Computed values

At the r2SCAN level, Ba2ZrFeO6 (space group Fm-3m) shows a density of states within about 0.2 eV of the Fermi level of 0.158 states/eV per atom, a spin polarisation near the Fermi level of 99.99 % and a largest spin moment on one atom of 3.557 μB.

At the PBE level, ordered CrP0.5As0.5 (space group #31) (ε_[010] = +3%, uniaxial) (remark: doubtful) shows a density of states within about 0.2 eV of the Fermi level of 0.903 states/eV per atom and an energy relative to the unstrained cell of 5.611 meV/atom.

At the LDA level, LaNbS4 (space group Cm) (at 1 GPa) (remark: doubtful) shows a density of states within about 0.2 eV of the Fermi level of 0.410 states/eV per atom.

At the vdW-DF-C09 level, Cu7Co (space group Pmmm) (on the lattice of Fe7Co) shows a density of states within about 0.2 eV of the Fermi level of 0.560 states/eV per atom, a spin polarisation near the Fermi level of -41.70 % and a largest spin moment on one atom of 1.350 μB.

According to r²SCAN+rVV10, NbWS4 (niobium tungsten sulfide) (space group #187) has a density of states within about 0.2 eV of the Fermi level of 0.422 states/eV per atom.

According to r2SCAN, Li2AuGa (space group F-43m) has a density of states within about 0.2 eV of the Fermi level of 0.282 states/eV per atom and a mean Fermi velocity of 10.87 10⁵ m/s.

Experiment gives CoPt (P4/mmm) an ordered moment of 1.7 μB (powder, for Co, neutron diffraction). According to revTPSS, intermetallic CoPt (space group #221) has a density of states within about 0.2 eV of the Fermi level of 1.350 states/eV per atom, a spin polarisation near the Fermi level of -85.63 % and a largest spin moment on one atom of 1.996 μB.

At the LDA level, Ge2InGaTe5 (space group P3m1) (+2% biaxial strain in the (0001) plane) (remark: doubtful: the k-mesh, or the interpolation on it, may be too coarse) shows a density of states within about 0.2 eV of the Fermi level of 0.374 states/eV per atom.

According to PBE, BC2As (space group #25) (+2% equibiaxial strain in (100), other strain components zero) has a density of states within about 0.2 eV of the Fermi level of 0.021 states/eV per atom.

According to r²SCAN+rVV10, 1T-tantalum(IV) selenide has a density of states within about 0.2 eV of the Fermi level of 0.534 states/eV per atom.

At the PBE level, AgAl (space group R-3m) (-3% uniaxial strain along [1-100]) shows a density of states within about 0.2 eV of the Fermi level of 0.326 states/eV per atom.

At the SCAN level, TiNiGe2 (titanium nickel germanide) (space group #31) (-2.25% equibiaxial strain in (001), other strain components zero) shows a density of states within about 0.2 eV of the Fermi level of 0.356 states/eV per atom.

At the r2SCAN level, PtCo2NiB4 (platinum cobalt nickel boride) (space group #6) ((100) in-plane biaxial strain of -0.5%) shows a density of states within about 0.2 eV of the Fermi level of 0.484 states/eV per atom, an energy relative to the unstrained cell of 0.532 meV/atom and a mean in-plane stress, positive in tension of -1.864 GPa.

At the PBEsol level, intermetallic EuScAl8 (space group #12) (ε_[010] = -2.25%, uniaxial) shows a density of states within about 0.2 eV of the Fermi level of 0.522 states/eV per atom, a spin polarisation near the Fermi level of 14.52 % and a largest spin moment on one atom of 6.668 μB.

At the AM05 level, intermetallic Mo2Co (space group #225) shows a density of states within about 0.2 eV of the Fermi level of 1.292 states/eV per atom.

At the PBEsol level, intermetallic PtHg2 (space group #123) (ε_[110] = +3%, uniaxial) shows a density of states within about 0.2 eV of the Fermi level of 0.331 states/eV per atom, an energy relative to the unstrained cell of 1.783 meV/atom and a uniaxial stress, positive in tension of 0.893 GPa.